DFT results

YDS (Y2Si2O7) [Fd-3m], at p = 6 GPa by PBEsol -> lattice constant a 9.525 Å, density 5.318 g/cm³, mean distance to the nearest neighbour 1.881 Å, mean distance from the Y site to its 2 nearest neighbours 2.062 Å; vs observed: Y2Si2O7 (phase not stated) at ambient pressure: density = 4.06 g/cm³
Co2FeGa [Cmmm] by PBEsol -> lattice constant a 5.616 Å, lattice constant b 11.32 Å, lattice constant c 2.871 Å, density 8.864 g/cm³, mean distance to the nearest neighbour 2.435 Å, shortest distance from Fe to its first shell of neighbours 2.423 Å
Ga3NP2 [Cmc21], uniaxial strain ε = +2.4% along [001] by PBEsol -> lattice constant a 10.82 Å, lattice constant b 6.209 Å, lattice constant c 6.047 Å, density 4.662 g/cm³, mean distance to the nearest neighbour 2.102 Å, shortest distance from Ga to its first shell of neighbours 1.970 Å
HfN4Nb2Zr [Pmm2], +1% isotropic strain within the (001) plane by r²SCAN -> lattice constant a 3.093 Å, lattice constant b 5.570 Å, lattice constant c 5.278 Å, density 9.341 g/cm³, mean distance to the nearest neighbour 2.239 Å, shortest distance from Nb to its first shell of neighbours 2.245 Å
NaCuSe [P4/nmm] by PBEsol -> lattice constant a 4.028 Å, lattice constant c 6.810 Å, density 4.975 g/cm³, mean distance to the nearest neighbour 2.661 Å; vs observed: a = 4.1, c = 6.82 Å (diffraction)
MoCoNiCu [I-4m2] by PBE -> lattice constant a 3.589 Å, lattice constant c 7.515 Å, density 9.505 g/cm³, mean distance to the nearest neighbour 2.538 Å, shortest distance from Cu to its first shell of neighbours 2.538 Å, longest distance from Cu to its first shell of neighbours 2.598 Å
O5SnW [Pmc21] by PBEsol -> lattice constant a 3.760 Å, lattice constant b 7.682 Å, lattice constant c 6.389 Å, density 6.885 g/cm³, mean distance to the nearest neighbour 1.916 Å
Ag2In [Cm], -2.4% biaxial strain in the (001) plane by r²SCAN -> lattice constant a 14.12 Å, lattice constant b 3.076 Å, lattice constant c 5.193 Å, density 9.786 g/cm³, mean distance to the nearest neighbour 2.878 Å, shortest distance from In to its first shell of neighbours 2.867 Å
ZrTi3Si4 [Cmc21] by r²SCAN -> lattice constant a 7.354 Å, lattice constant b 10.17 Å, lattice constant c 6.653 Å, density 4.636 g/cm³, mean distance to the nearest neighbour 2.495 Å, shortest distance from Zr to its first shell of neighbours 2.635 Å
tetragonal monostrontium ruthenate [I4/mcm] by PBEsol -> lattice constant a 5.489 Å, lattice constant c 7.911 Å, density 6.597 g/cm³, mean distance to the nearest neighbour 2.086 Å, shortest distance from Ru to its first shell of neighbours 1.973 Å, longest distance from Ru to its first shell of neighbours 1.978 Å; vs observed: SrRuO3 (orthorhombic, Pnma): density = 6.484 g/cm³
GeSi3TaTi [C2], at p = 4.5 GPa by PBEsol -> lattice constant a 4.777 Å, lattice constant b 8.234 Å, lattice constant c 4.912 Å, density 7.582 g/cm³, mean distance to the nearest neighbour 2.538 Å, shortest distance from Ta to its first shell of neighbours 2.571 Å
MnTi2O5 [Cmcm] by PBE+U -> lattice constant a 3.749 Å, lattice constant b 10.01 Å, lattice constant c 10.38 Å